DFT results

When the (100) surface of KHS [P21/m] (8.4 Å film) is calculated with HSE06 hybrid DFT, the calculated lowest direct band-gap energy E_dir is 3.991 eV. We ran DFT (PBEsol) on Al2Ga3P5 [I-4m2] and found that its calculated lowest direct band-gap energy E_dir is 1.445 eV. We ran r2SCAN meta-GGA on CuPt-ordered Ga₀.₅Al₀.₅As and found that its calculated lowest direct band-gap energy E_dir is 1.353 eV. When KSbO3 [R-3] is calculated with HSE06@PBE, the calculated lowest direct band-gap energy E_dir is 4.433 eV. We ran DFT (PBE) on alpha-quartz SiO₂ and found that its calculated lowest direct band-gap energy E_dir is 5.968 eV. Experiment gives SiO2 (P42/mnm) an optical gap of 8.75 eV (single crystal, 290 K, optical absorption threshold). When a (110) slab of CuSi₂N₃ [Cmc2₁] (film thickness 4.7 Å) is calculated with HSE06 hybrid DFT, the calculated lowest direct band-gap energy E_dir is 4.275 eV. When TlNaF2 [R-3m] is calculated with DFT (PBE), the calculated lowest direct band-gap energy E_dir is 2.836 eV. When GaAl₂P₃ (gallium aluminum phosphide) [I-4m2] is calculated with r2SCAN meta-GGA, the calculated lowest direct band-gap energy E_dir is 2.200 eV. We ran r²SCAN+rVV10 on a two-dimensional (2D) nanosheet of WSSe [P-3m1] (number of layers: 5) and found that its calculated lowest direct band-gap energy E_dir is 1.287 eV. Experimentally, WSSe (alloy, P63/mmc) has an optical gap of 1.77 eV (1 layer, micro-photoluminescence peak). We ran DFT (PBE) on a (11-20) slab of ordered AlAs₀.₅Sb₀.₅ [P3m1] (film thickness 8.4 Å) and found that its calculated lowest direct band-gap energy E_dir is 1.374 eV. We ran B3LYP on ordered In₀.₄Ga₀.₄Al₀.₂P [Cm] and found that its calculated lowest direct band-gap energy E_dir is 2.465 eV. When a two-dimensional (2D) nanosheet of 3R-MoS₂ (number of layers: 3) is calculated with PBE0@PBE, the calculated lowest direct band-gap energy E_dir is 2.798 eV.